Calculated properties

hcp Sc (P63/mmc) (at 4 GPa) was studied in PBEsol, where its average volume per atom equals 22.2 Å³ per atom. Experimentally, Sc (P63/mmc) at ambient pressure has a volume of 25.00 Å³/atom (diffraction). rock-salt NaF (Fm-3m) (at 6 GPa) was studied in PET-OMAD-S (machine-learned potential), where its average volume per atom equals 11.3 Å³ per atom. Experiment gives NaF (Fm-3m) at ambient pressure a volume of 12.49 Å³/atom (341 K, diffraction). Within PBEsol, MoTi₂N₃ (I4/mmm, tetragonal) is found to have an average volume per atom of 9.5 Å³ per atom. LiPd₂Pb (Fm-3m, cubic) was studied in optB88-vdW, where its average volume per atom equals 17.7 Å³ per atom. Measurements on LiPd2Pb (Fm-3m) find a volume of 16.26 Å³/atom (diffraction).